DFT results

HSE06 gives Ti2SnO6 [P-31m, no. 162] a computed Eg^dir of 4.00 eV.
HSE06 gives BiCuP2S6 [P-1] a computed Eg^dir of 1.92 eV and a computed band gap in the presence of spin-orbit coupling of 1.53 eV.
Experimentally, Bi2Ti4O11 (C2/c) has a density of 6.1 g/cm³ (single crystal, pycnometric). Experimentally, Bi2Ti4O11 (monoclinic, C2/c) has an optical gap of 3.24 eV (powder, UV-Vis diffuse reflectance). HSE06 gives β-Bi2Ti4O11 a computed Eg^dir of 4.02 eV, a computed band gap in the presence of spin-orbit coupling of 3.43 eV, a mass density of 6.33 g/cm3 and a signed distance to the hull of all other phases (positive above) of 2 meV/atom.
HSE06+D3 predicts that KGaTe2 [I-42d, no. 122] has a computed Eg^dir of 2.17 eV, a computed band gap in the presence of spin-orbit coupling of 2.02 eV, a mass density of 4.53 g/cm3 and a signed distance to the hull of all other phases (positive above) of 77 meV/atom.
HSE06+D3 gives Bi2GeS4 [R-3m, no. 166] a computed Eg^dir of 1.04 eV, a computed band gap in the presence of spin-orbit coupling of 0.56 eV, a mass density of 6.35 g/cm3 and a signed distance to the hull of all other phases (positive above) of 75 meV/atom.
HSE06 predicts that matlockite-type BaIF has a computed Eg^dir of 4.98 eV and a computed band gap in the presence of spin-orbit coupling of 4.61 eV.
HSE06 predicts that Zr3GeO8 [I-42m, no. 121] has a computed Eg^dir of 5.92 eV.
HSE06 gives ZnGeTeO6 [P4_2nm, no. 102] a computed Eg^dir of 2.65 eV and a computed band gap in the presence of spin-orbit coupling of 2.65 eV.
In experiments on In0.5Al0.5N (alloy, wurtzite, P63mc), the optical gap is 2.56 eV (film, sputtered on sapphire, degenerate n-type 10^20-10^21 cm-3, Burstein-Moss shifted). HSE06 predicts that ordered In0.5Al0.5N [Pmc2_1, no. 26] has a computed Eg^dir of 2.51 eV.
When HfSiO4 (I41/amd) is measured, the density is 7 g/cm³ (tetragonal, 298 K). HSE06 gives hafnon (HfSiO4) a computed Eg^dir of 7.61 eV, a mass density of 6.94 g/cm3 and a signed distance to the hull of all other phases (positive above) of -22 meV/atom.
Experiment gives Li2CdSnS4 (Pmn21) a band gap of 3.26 eV (powder, diffuse reflectance) and a band gap of 3.26 eV (orthorhombic). HSE06 predicts that wurtz-stannite Li2CdSnS4 has a computed Eg^dir of 3.09 eV, a computed band gap in the presence of spin-orbit coupling of 3.07 eV, a mass density of 3.39 g/cm3 and a signed distance to the hull of all other phases (positive above) of -11 meV/atom.
HSE06 gives Hg3CdSe4 [Pmn21] a computed Eg^dir of 0.29 eV.
Experiment gives Sr2CaWO6 (double perovskite, P21/c) a band gap of 3.51 eV (powder, optical gap quoted from earlier work). HSE06 gives Sr2CaWO6 [Pmmn, no. 59] a computed Eg^dir of 4.34 eV.
When CdTiO3 (R-3) is measured, the band gap is 4.0 eV (film, 151.04 nm, UV-Vis transmission). HSE06 predicts that ilmenite CdTiO3 [R-3] has a computed Eg^dir of 4.76 eV.
HSE06 gives ordered GaSb0.5P0.5 [I-42d, no. 122] a computed Eg^dir of 1.61 eV.
HSE06+D3 predicts that ordered CdTe0.75S0.25 [Pmm2, no. 25] has a computed Eg^dir of 1.43 eV, a computed band gap in the presence of spin-orbit coupling of 1.22 eV, a mass density of 5.80 g/cm3 and a signed distance to the hull of all other phases (positive above) of 21 meV/atom.